Simulation summary

formula & space group & functional & result & observed \\
\hline
tetragonal Ni$_3$P & - & r2SCANh & bulk modulus 229 GPa & bulk modulus = 195 GPa (schreibersite, 298 K, isothermal, 3rd-order Birch-Murnaghan fit, powder and single-crystal data combined, synchrotron XRD compression) \\
CeIn$_3$ & Pm-3m, no. 221 & BEEF-vdW, with its ensemble's spread & E$_{form}$ -0.42 eV/atom & formation enthalpy = -47.88 kcal/mol, or -0.5191 eV/atom (AuCu3 type, 298 K, DTA) \\
rhombohedral CsGeCl$_3$ & R3m, no. 160 & PBE0 & unit cell dimension a 7.806 Å; c 9.658 Å & - \\
rocksalt LuN & - & vdW-DF3-opt2 & average volume per atom 13.2 Å^3/atom & volume = 13.53 Å³/atom (diffraction) \\